{"formula": "CuZn3Te4", "sg": "P-43m", "case": "+1% biaxial strain in the (110) plane", "xc": "r2SCAN", "volume [Å³ per atom]": 28}
{"formula": "SnSi3Ge2N8", "sg": "Pm", "xc": "PBEsol", "remark": "doubtful", "hole mass (harmonic mean over directions) [m_e]": 1.558}
{"formula": "Ti2Ga", "sg": "Immm", "xc": "rSCAN", "remark": "doubtful: it includes the strain energy of another functional's geometry", "energy of formation [eV per atom]": -0.4, "observed": "Ti2Ga (P63/mmc): formation enthalpy -117 kJ/mol (give or take 0.015, by high-temperature direct synthesis calorimetry)"}
{"formula": "CdZn3O4", "sg": "R3m", "case": "-0.8% biaxial strain in the (11-20) plane", "xc": "HSE06", "calculated smallest direct gap [eV]": 1.674, "energy relative to the unstrained cell [meV/atom]": 1.064, "mean in-plane stress, positive in tension [GPa]": -1.636, "observed": "CdZn3O4 (alloy, P63mc): band gap 2.46 eV (film, near-band-edge luminescence)"}
{"formula": "MgCd2ZnTe4", "sg": "Pmm2", "xc": "r2SCAN", "mean electron mass [electron masses]": 0.13}
{"formula": "InAlSb2", "sg": "R3m", "case": "-0.75% biaxial strain in the (0001) plane", "xc": "HSE06", "calculated smallest direct gap [eV]": 1.104}
{"formula": "half-Heusler TiFeTe", "xc": "B3LYP", "calculated band gap [eV]": 2.3}
{"formula": "CaSnAs2O8", "sg": "C2/m", "xc": "r2SCAN", "remark": "doubtful", "hole mass (harmonic mean over directions) [m_e]": 2.123}